Calculated properties

compound	case	theory	mean atomic volume [Å³/atom]	lab value
A15 Ti₃Ir	+0.75% strain applied along the [110] axis	r²SCAN-L	15.7	unstrained Ti3Ir (Pm-3n): volume = 15.64 Å³/atom (diffraction)